First-principles data

Q: What does r2SCAN meta-GGA give for ZrTi3In2N2 [P3m1]?
A: The G is 97 GPa and the E-modulus is 239 GPa.

As measured, BiVO4 (C2/c) has a bulk modulus of 150 GPa.
Q: What does r2SCAN+rVV10 give for tetragonal zircon BiVO4 [#141]?
A: The bulk modulus K is 130 GPa.

Task: estimate the HSE06 hybrid DFT result for B20 RuGe.
Answer: 300 K lattice thermal conductivity (LTC) along a from the Peierls–Boltzmann equation using HSE06 11.66 W m⁻¹ K⁻¹, bb component of the lattice thermal conductivity tensor at room temperature (BTE with HSE06 force constants) 11.66 W m⁻¹ K⁻¹, HSE06 lattice thermal conductivity κ_lat in the c direction at room temperature from the phonon Boltzmann equation 11.66 W m⁻¹ K⁻¹, κ-weighted median phonon MFP (HSE06, BTE, 300 K) 41.3 nm, isotopically pure mean κL at room temperature (HSE06, BTE) 12.38 W m⁻¹ K⁻¹ and four-phonon scattering rate normalized to the total rate for heat-carrying phonons at room temperature (BTE at the HSE06 level) 3.7 %

In experiments on HfS2 (P-3m1), the density is 6 g/cm³ (hexagonal).
Q: What does HSE06+D3 give for CdI2-type HfS2?
A: The calculated lowest direct bandgap is 2.66 eV, the calculated density is 6.32 g cm⁻³ and the energy above the convex hull of competing phases is -80 meV atom⁻¹.

Q: What does r2SCAN meta-GGA give for monoclinic ScHf2N3 [#12]?
A: The enthalpy of formation is -2.07 eV/atom.

Task: estimate the r2SCAN+U with the gap of HSE06, with independent particles result for orthorhombic ZnFeCrO4 [#74].
Answer: extinction coefficient k of the film at 248 nm 0.44 and thin-film refractive index (n) at λ = 248 nm 2.48

Measurements on Zr2Si (I4/mcm) find a density of 5.99 g/cm³ (tetragonal, theoretical density).
Q: What does optB86b-vdW give for tetragonal Zr2Si [#140]?
A: The calculated density is 6.08 g cm⁻³, the energy above the convex hull of competing phases is -36 meV atom⁻¹ and the total density of states (TDOS) at EF is 0.51 per eV per atom.

Q: What does r2SCAN meta-GGA give for orthorhombic Ta3Ru4Cu [#47]?
A: The magnetic moment is 0.00 μB per atom.

Q: What does r2SCAN meta-GGA give for rhombohedral Tm2Zn17 (0001) [#166]?
A: The specific surface energy is 1.16 J m⁻².

Experiment gives TlCuS2 (I-42d) a formation enthalpy of -93.59 kJ/mol (298 K, EMF with Cu4RbCl3I2 solid electrolyte).
Q: What does r2SCAN+rVV10 give for chalcopyrite TlCuS2?
A: The enthalpy of formation is -0.32 eV/atom.

Task: estimate the r2SCAN meta-GGA result for the (001) surface of YZrSn [P4/nmm].
Answer: specific surface energy 0.74 J m⁻²

Task: estimate the HSE06+D3 result for trigonal ZrSe2 [#164].
Answer: static dielectric constant κ 37.4

Task: estimate the vdW-DF-cx result for rhombohedral InGeTe [#166].
Answer: calculated density 5.66 g cm⁻³, energy above the convex hull of competing phases 52 meV atom⁻¹ and total density of states (TDOS) at EF 0.03 per eV per atom

In experiments on GdScO3 (Pnma), the volume is 12.47 Å³/atom (diffraction).
Q: What does r2SCAN meta-GGA give for hexagonal GdScO3 [#185]?
A: The mean atomic volume is 13.8 Å^3/atom.

Q: What does r2SCAN meta-GGA give for orthorhombic Ca3MgO4 [#65]?
A: The G is 84 GPa and the E-modulus is 205 GPa.

Q: What does r2SCAN meta-GGA give for orthorhombic MgPd3Sn [#63]?
A: The rms Fermi velocity is 8.75 10⁵ m/s, the ħω_p,a is 6.42 eV, the ħω_p,b is 4.61 eV and the c-axis plasma frequency is 7.02 eV.